First-principles data

DFT (PBEsol) run on Hf2Ta3C5 (R-3m), +1% biaxial strain in the (0001) plane finished: volume = 12 Å^3/atom
PBE0 run on AlIn2GaO6 (R3), on the lattice of ScIn2GaO6 finished: calculated band gap = 3.7 eV
DFT-LDA run on Cs2LiLuCl6 (R-3m), -1.2% uniaxial strain along [11-20] finished: volume = 26 Å^3/atom
DFT-LDA run on GeSnN2 (R-3m), at 2.5 GPa finished: volume = 12 Å^3/atom
SevenNet-0 (machine-learned potential) run on Cd3HgTe4 (Pm), -1.5% uniaxial strain along [010] finished: volume = 36 Å^3/atom
GFN1-xTB (tight binding) run on WMoS4 (P-6m2) (remark: doubtful: it relaxed to a cell whose proportions differ from the given one's by over 8%) finished: electron band mass = 0.85 mₑ
PBE+D3(BJ) run on selenium (P3121), +1% uniaxial strain along [0001] finished: min. optical phonon freq. at Γ (imag. as negative) = 126.5 cm⁻¹
r2SCAN meta-GGA run on CdGeSe2 (P4mm) finished: density of electronic states g(E) within roughly 0.2 eV on either side of the Fermi level = 0.197 states/eV per atom, mean Fermi speed = 4.062 10⁵ m/s
DFT (PBEsol) run on tellurium-I, +1.6% uniaxial strain along [1-100], other dimensions held (remark: without LO-TO splitting) finished: highest optical phonon frequency at Γ = 127 cm⁻¹ [measured: unstrained Te (crystalline tellurium, P3121): highest zone-centre phonon 142 cm⁻¹ (Raman scattering)]
SevenNet-l3i5 (machine-learned potential) run on ScCoTe (P4/nmm) finished: energy relative to the ordered F-43m structure = 602.3 meV per atom
DFT (PBE) run on MoAg (Cmmm), +2% biaxial strain in the (100) plane, other dimensions held (remark: without LO-TO splitting) finished: highest optical phonon frequency at Γ = 178 cm⁻¹
PET-MAD-S 1.6 (machine-learned potential) run on InSc3Al2N6 (P3m1) (remark: without LO-TO splitting) finished: highest optical phonon frequency at Γ = 780 cm⁻¹
rev-vdW-DF2 run on SnSi3C4 (Pmm2) finished: formation energy per atom = 0.7 eV/atom
PET-OMAD-S+D3(BJ) (machine-learned potential) run on monoclinic indium monoselenide finished: B0 = 49 GPa [measured: bulk modulus 44 GPa (equation-of-state fit)]
r2SCAN meta-GGA run on TaMo3As4 (Cmc21), +2.25% shear strain between [001] and [010] finished: density of electronic states g(E) within roughly 0.4 eV on either side of the Fermi level = 0.539 states/eV per atom, energy difference ΔE with respect to the unstrained lattice = 3.341 meV per atom, shear stress = 2.848 GPa
DFT (PBEsol) run on MnFeCo3Pt3 (P4mm) finished: volume = 13 Å^3/atom
PBE+D3(BJ) run on Mo2S3Se (C2/m), +1.6% biaxial strain in the (100) plane finished: calculated band gap = 0.6 eV [measured: Mo2S3Se (alloy, P63/mmc): optical gap 1.79 eV (1 layer, photoluminescence)]
GW (G₀W₀@PBE) run on wurtzite InP (P63mc) finished: calculated band gap = 1.0 eV [measured: InP (P63mc): band gap 1.42 eV (nanostructure, 300 K, photoluminescence)]
DFT (PBE) run on scheelite zirconium germanate, +2.4% biaxial strain in the (110) plane, other dimensions held finished: calculated band gap = 3.5 eV
r²SCAN+D3(BJ) run on Pt2SSe3 (Pm), Pm order with 33% unlike pairs finished: energy relative to the ordered P2/m structure = 2.544 meV per atom
DFT-LDA run on Nb2WZrSe8 (Imm2) finished: formation energy per atom = -0.8 eV/atom
PBE+D3(BJ) run on MoSeTe (R3m), +1.2% biaxial strain in the (0001) plane finished: volume = 22 Å^3/atom
vdW-DF-cx run on SnMoS3Se (P3m1), at 6 GPa finished: volume = 18 Å^3/atom
GW (G₀W₀@PBE) run on rhombohedral BaTiO3 (R3m), -1% uniaxial strain along [0001] finished: calculated min. direct gap = 4.614 eV [measured: unstrained BaTiO3 (tetragonal, P4mm): smallest direct gap 3.05 eV (single crystal, 298 K, from k^2 extrapolation, optical absorption edge)]
PBE0 run on tetragonal hafnium oxide finished: calculated band gap = 7.1 eV [measured: HfO2 (phase not stated): band gap 5.9 eV]
HSEsol run on Mg4ZrN4 (P-43m) finished: calculated min. direct gap = 4.011 eV
DFT (PBE) run on strontium hafnate (R3m) finished: volume = 14 Å^3/atom
PBE+D3(BJ) run on WVSe4 (P-6m2) finished: density of electronic states g(E) within roughly 0.2 eV on either side of the Fermi level = 0.256 states/eV per atom, spin polarization near the Fermi level = -30.27 %, largest local spin magnetic moment μ_spin = 0.844 μ_B
SevenNet-l3i5 (machine-learned potential) run on InScSi2O7 (C2) finished: min. optical phonon freq. at Γ (imag. as negative) = 120.6 cm⁻¹
DFT (PBE) run on Li2Ni5Ga3 (Cmcm) finished: formation energy per atom = -0.2 eV/atom
DFT (PBEsol) run on TiCoCuAl (P4mm), +0.5% uniaxial strain along [100] finished: c-axis length = 6.414 Å, density = 6.463 g/cm^3, nearest-neighbor distance averaged over all atoms = 2.496 Å, shortest bond length from Cu to its first coordination sphere = 2.530 Å, distance from Cu to its farthest first-shell neighbor = 3.036 Å, strain averaged over the two transverse directions = -0.170 %
PET-MAD-S 1.6 (machine-learned potential) run on BeCd2HgTe4 (Pm) finished: G_Hill = 17.12 GPa, Young's modulus (Voigt–Reuss–Hill average) = 45.16 GPa